[GGA-PBEsol] monoclinic Sn2Cd3Se2Te3 (space group C2/m), +1.5% biaxial strain in the (001) plane: density of states within about 0.2 eV of the Fermi level = 0.151 states/eV per atom, energy relative to the unstrained cell = 2.859 meV/atom, mean in-plane stress, positive in tension = 1.173 GPa
[DFT-LDA] LaHgGa (space group P63/mmc): volume = 24 Å³ per atom
[GGA-PBEsol] HfTiAsSb (space group P3m1), P3m1 order with 25% unlike pairs: density of states within about 0.4 eV of the Fermi level = 0.564 states/eV per atom, energy relative to the P63mc order = -69.25 meV/atom
[HSE06 hybrid DFT] triclinic ordered Al0.75In0.25PS3Se (space group P1), on the lattice of Al3GaP4S12Se4: calculated band gap = 3.0 eV
[DFT-LDA] HfSnTe4 (space group P-3m1), at 4 GPa: density of states within about 0.4 eV of the Fermi level = 0.406 states/eV per atom
[PBEsol+DMFT] CsK2MnSe4 (space group I-42m): calculated band gap = 0.8 eV
[PBEsol+DMFT] orthorhombic Nb2CaO5 (space group Pmmn): largest lasting moment of a d shell in the paramagnet = 0.000 μB, largest instantaneous moment of a d shell = 1.460 μB
[PET-MAD-S 1.6+D3(BJ) (machine-learned potential)] monoclinic HfCaNa2Te4 (space group P2/m), +1% biaxial strain in the (010) plane: volume = 30 Å³ per atom
[PET-OMat-S (machine-learned potential)] hexagonal InCo3AuNi (space group P-6m2): volume = 14 Å³ per atom
[PET-OMat-S (machine-learned potential)] orthorhombic RhAsS (space group Pmn21): volume = 17 Å³ per atom
[SevenNet-l3i5 (machine-learned potential)] Nb (space group Pm-3n): volume = 19 Å³ per atom [observed: Nb (Im-3m): volume = 18.07 Å³/atom (diffraction)]
[MACE-MPA-0 (machine-learned potential)] trigonal Mn3Mg3Se2Te4 (space group P3m1): lowest optical phonon at the zone centre (negative if imaginary) = 20.40 cm⁻¹
[MACE-MPA-0+D3(BJ) (machine-learned potential)] SrLa2HfO6 (space group R-3): energy of formation = -3.6 eV per atom
[GGA-PBEsol] trigonal GaLaN2 (space group P3121): mean electron mass = 0.92 electron masses
[HSE06+D3] C2H18CdN2O12S2 (space group P-1), +0.8% biaxial strain in the (001) plane: longest distance from O to its first shell of neighbours = 1.480 Å
[HSE06 hybrid DFT] monoclinic Pd4Mn3Fe2 (space group C2/m) (remark: not the ground state): density of states within about 0.2 eV of the Fermi level = 0.381 states/eV per atom, spin polarisation near the Fermi level = -37.51 %, largest spin moment on one atom = 4.254 μB
[PBE0] trigonal BePb5S3Se3 (space group P3m1): calculated smallest direct gap = 2.423 eV
[r2SCAN meta-GGA] monoclinic ordered Mg0.75Hg0.25S0.25Se0.75 (space group Pm): onset of strong absorption (10 per μm) = 2.738 eV, reflectance at 589 nm = 20.10 %, refractive index at 589 nm = 2.606, extinction coefficient at 589 nm = 0.206, refractive index at 193 nm = 2.402, extinction coefficient at 193 nm = 1.670
[HSEsol] cubic GeHfO3 (space group Pm-3m): calculated band gap = 2.6 eV
[r2SCAN meta-GGA] Zn2Pb3SnS6 (space group P3m1) (remark: doubtful: it includes the strain energy of another functional's geometry): energy of formation = -0.6 eV per atom
[r2SCAN meta-GGA] cubic PdZrSr2O6 (space group Fm-3m) (remark: doubtful: two programs disagree under PBEsol): hole mass (harmonic mean over directions) = 2.102 m_e
[rev-vdW-DF2] orthorhombic Al2PN (space group Amm2) (remark: doubtful: the gap is so narrow that the bands may be crossed or inverted): calculated band gap = 0.0 eV
[r2SCAN meta-GGA] W2Au (space group I4/mmm): density = 19.16 g/cm³, mean distance to the nearest neighbour = 2.709 Å, lattice constant a = 2.709 Å, lattice constant c = 13.33 Å, mean distance from the W site to its 12 nearest neighbours = 2.862 Å
[GGA-PBEsol] tetragonal Mg2K3F7 (space group I4/mmm), -2% biaxial strain in the (001) plane: volume = 13 Å³ per atom
[DFT-LDA] TaCo2Al (space group Fm-3m): density of states within about 0.2 eV of the Fermi level = 0.891 states/eV per atom, mean Fermi velocity = 2.308 10⁵ m/s, spin polarisation near the Fermi level = -6.12 %, largest spin moment on one atom = 0.643 μB [observed: ordered moment = 0.75 μB (for Co)]
[r2SCAN meta-GGA] NdScOS2 (space group P4/nmm): net moment = 0.6 μB per atom
[SevenNet-0 (machine-learned potential)] orthorhombic ordered HfSn0.5Ge0.5O4 (space group Pmmn): shear modulus (Hill average) = 89.59 GPa, Young's modulus (Hill average) = 231.5 GPa, highest zone-centre vibration of the computed cell = 778.5 cm⁻¹, energy relative to the Immm order = 25.14 meV/atom, Poisson's ratio (Hill average) = 0.292, longitudinal speed of sound in a polycrystal = 6.247 km/s
[AM05] triclinic Ti2Mg2SrO7 (space group P1) (remark: doubtful: it includes the strain energy of another functional's geometry): energy relative to the Imm2 order = 30.89 meV/atom
[r2SCAN meta-GGA] monoclinic ordered CaHf0.25Zr0.75S3 (space group Pm): volume = 22 Å³ per atom
[r2SCAN meta-GGA] cubic InPd2Mn (space group Fm-3m), +3% biaxial strain in the (001) plane: volume = 16 Å³ per atom
[SCAN] trigonal InFe5 (space group P-3m1): calculated band gap = 0.0 eV
[PET-OMAD-S (machine-learned potential)] Nb2MoGa2 (space group P4/mbm): bulk modulus = 180 GPa